Calculated properties

With vdW-DF2, we obtain for pyrite-type PtAs₂ an atomic volume of 21 Å3/atom. Experiment gives it a volume of 17.70 Å³/atom (diffraction). With RPBE, we obtain for delafossite FeCuO₂ (remark: without LO-TO splitting) a highest Γ-point phonon frequency of 602 1/cm. Experiment gives it a highest zone-centre phonon of 692.3 cm⁻¹ (rhombohedral delafossite, single crystal, Raman spectroscopy). With LAK, we obtain for ZnLi₂Ge (space group F4̄3m, cubic) a ΔH_f of -0.3 eV atom⁻¹. Calculations on wakefieldite (VYO₄) with r2SCAN yield a ΔH_f of -3.3 eV atom⁻¹.